r2SCAN meta-GGA run on AgCd₂AsI₂ [I4̄m2, #119] finished: volume = 34.2 Å³ per atom
r2SCANh run on antifluorite Mg₂Sn finished: volume = 25.6 Å³ per atom; vs experimental value: volume 25.80 Å³/atom (diffraction)
r2SCAN meta-GGA run on TiNiGe [Pnma] finished: volume = 13.7 Å³ per atom
r2SCAN meta-GGA run on BiSn2O6 [P42/mnm] finished: volume = 13.1 Å³ per atom
r2SCAN+rVV10 run on Mg₃Sb₄Si(BF₄)₄F₁₈ [R3, #146] finished: volume = 12.7 Å³ per atom
r2SCAN meta-GGA run on Co₇Ge [Fm3̄m, #225] finished: volume = 11.2 Å³ per atom
r2SCAN+rVV10 run on AgBi5Te2 [R3m] finished: volume = 34.3 Å³ per atom
r2SCAN meta-GGA run on MgGa₅N₆ [P31m, #157] finished: volume = 11.6 Å³ per atom
r2SCAN meta-GGA run on MgFe2As2 [P42/nmc] finished: volume = 19.9 Å³ per atom
r2SCAN+rVV10 run on CsRbZn2MnTe4 [Ima2] finished: volume = 33.6 Å³ per atom
r2SCAN meta-GGA run on Al₄CON₂ [I4̄2m, #121] finished: volume = 10.8 Å³ per atom
r2SCAN+rVV10 run on Cu₂ZnS₆ [Pnnm, #58] finished: volume = 16.6 Å³ per atom
HSE06 hybrid DFT run on chalcopyrite LiInTe2 [I-42d] finished: volume = 33.1 Å³ per atom
r2SCAN+rVV10 run on Ca₂CdBi₂ [Cmc2₁, #36] finished: volume = 30.7 Å³ per atom
r2SCAN meta-GGA run on PaGe [C2/m, #12] finished: volume = 23.3 Å³ per atom
r2SCAN meta-GGA run on Sc₂ZrRu₃ [P3̄m1, #164] finished: volume = 16.6 Å³ per atom